Calculated properties

Crystal & Space group & System & Method & Remark & Result & measured \\
\hline
Fe₃Ge & Fm3̄m, No. 225 & Cd_Fe (next to 8 Fe), on 1 of 24 sublattice sites & PBEsol & - & density of states within about 0.4 eV of the Fermi level 0.973 states/eV per atom; spin polarisation near the Fermi level -7.19 %; net spin moment of the cell 37.44 μB; largest spin moment on one atom 2.599 μB & - \\
Hf₂TiN₃ & P2₁/m, No. 11 & - & optB86b-vdW & - & density of states within about 0.4 eV of the Fermi level 0.356 states/eV per atom & - \\
CrGaAl₂ & I4/mmm, No. 139 & - & PBEsol & - & density of states within about 0.4 eV of the Fermi level 0.374 states/eV per atom; largest spin moment on one atom 1.659 μB & - \\
C11b Cr₂Al & I4/mmm, No. 139 & Ti_Cr, on 1 of 18 sublattice sites & r2SCAN & - & lattice constant a 2.957 Å; lattice constant c 8.624 Å; mean distance from the doped site to its 4 nearest neighbours 2.449 Å; change in volume per atom 1.764 % & - \\
CaY2Au3 & P4/mmm & (110) surface, 10.1 Å film & optB88-vdW & - & work function 3.5 eV & - \\
Ta₃WCu₄Al₄ & Cm, No. 8 & neutral Cu_Al (next to 2 Al, 4 Cu and 6 Ta), relative to the pure elements, supercell of 36 atoms & r2SCAN+SOC & doubtful: it includes the strain energy of another functional's geometry & defect formation energy 1.1 eV & - \\
CoI₂O₆ & P2₁, No. 4 & P_O (site 1 of 6), on 1 of 24 sublattice sites & PBEsol & - & net spin moment of the cell 11 μB; largest spin moment on one atom 2.489 μB & - \\
Mn₂AlSi & I4/mmm, No. 139 & (100) face, film thickness 3.7 Å & r2SCAN+rVV10 & - & work function 4.4 eV & - \\
4H-germanium & P6₃/mmc, No. 194 & S_Ge (site 1 of 2), on 1 of 32 sublattice sites & r2SCAN & - & lattice constant a 4.038 Å; lattice constant c 13.05 Å; mean distance from the doped site to its 4 nearest neighbours 2.552 Å; change in volume per atom 1.056 % & - \\
Ti2Mo5CrN8 & P3m1 & B substituting for N (site 4 of 8), 12.5% B & optPBE-vdW & - & density of states within about 0.4 eV of the Fermi level 0.453 states/eV per atom; net spin moment of the cell 0.000 μB; largest spin moment on one atom 0.000 μB & - \\
Ta₅Nb₅C₂N₃ & P3m1, No. 156 & - & rev-vdW-DF2 & - & density of states within about 0.4 eV of the Fermi level 0.402 states/eV per atom & - \\
YRh₄Ga₂Al & R3̄m, No. 166 & - & r2SCAN & - & density of states within about 0.4 eV of the Fermi level 0.270 states/eV per atom & - \\
InGaAl₂P₄ & P4̄m2, No. 115 & Pb_Al (site 3 of 3), on 1 of 8 sublattice sites & PET-OMAD-S+D3(BJ) (machine-learned potential) & - & substitution energy 2.3 eV & - \\
Y₂SSeH₂ & P3̄m1, No. 164 & - & r2SCAN & - & mean electron mass 0.32 electron masses & - \\
RbLiRuF6 & P312 & (11-20) surface, 7.9 Å film & HSEsol & - & ionization potential 7.2 eV & - \\
SrAgAl₂Si & Imm2, No. 44 & (010) face, film thickness 4.4 Å & v2-sregTM & - & density of states within about 0.2 eV of the Fermi level 0.264 states/eV per atom & - \\
Ni3In & P63/mmc & Au substituting for Ni, 1 in 18 & HISS & doubtful: the cells may differ in a second way, such as a distortion that only some of them made, so their differences needn't come from the stated change & density of states within about 0.4 eV of the Fermi level 0.240 states/eV per atom; spin polarisation near the Fermi level -7.34 %; net spin moment of the cell 15.2 μB; largest spin moment on one atom 0.981 μB & - \\
In₄GaAl₂N₇ & Cm, No. 8 & Hg_In (site 1 of 4), on 1 of 8 sublattice sites & r2SCAN+rVV10 & - & theoretical gap between filled and empty levels 0.000 eV & - \\
AlGaBi₂S₄ & C2/m, No. 12 & - & HSE06 & doubtful: it includes the strain energy of another functional's geometry & energy of formation -0.6 eV per atom & - \\
ilmenite-type zinc metasilicate & R3̄, No. 148 & In_Si, on 1 of 8 sublattice sites & r2SCAN & - & lattice constant a 4.832 Å; lattice constant c 13.80 Å; mean distance from the doped site to its 6 nearest neighbours 2.101 Å; change in volume per atom 3.759 % & - \\
Ag₃AuSe₂ & I4₁32, No. 214 & P_Se, on 1 of 8 sublattice sites & r2SCAN & - & substitution energy 1.0 eV & - \\
MgPbBr4 & P2/m & sheet, 1 layer & LDA & - & ionization potential 6.8 eV & - \\
CsTiTe₂ & C2/c, No. 15 & neutral Te_Ti, 32 atoms per supercell & PBEsol & - & net spin moment of the cell 4 μB; largest spin moment on one atom 0.847 μB & - \\
Lu5Ga3O & Fmmm & neutral Lu vacancy (4-fold site), 36-atom cell & r2SCAN & - & mean outward shift of the defect site's first shell of neighbours 0.050 Å; largest shift of a host atom 0.172 Å & - \\
Zr₂MnPt₉ & P4/mmm, No. 123 & neutral Cᵢ, relative to the pure elements, supercell of 24 atoms & r2SCAN+rVV10 & doubtful: it includes the strain energy of another functional's geometry & defect formation energy 2.8 eV & - \\
MnFe₃Co & - & (010) slab, about 8 Å thick, orientation given in the ordered crystal's axes, with palladium in place of the outermost manganese & HISS & doubtful & work function 4.4 eV & - \\
dehydroxylated pyrophyllite (Al2Si4O11) & P-1 & - & HSEsol & - & theoretical band gap 6.0 eV & - \\
In₂SSe₂ & C2/m, No. 12 & - & HISS & - & theoretical band gap 2.4 eV & - \\
Mg4RhAg3 & P4/mmm & - & r2SCAN+rVV10 & - & volume 17 Å³ per atom & - \\
Cs₂Te₃ & Cmc2₁, No. 36 & (110) face, film thickness 13.7 Å & HSE06@PBE & - & theoretical band gap 1.5 eV & - \\
BaPbHgO2Br2 & Cm & (010) surface, 6.2 Å film & PBEsol & - & ionization potential 5.4 eV & - \\
monoclinic scandium oxyfluoride & P2₁/c, No. 14 & - & PBEsol & - & volume 11 Å³ per atom & volume = 11.46 Å³/atom (diffraction) \\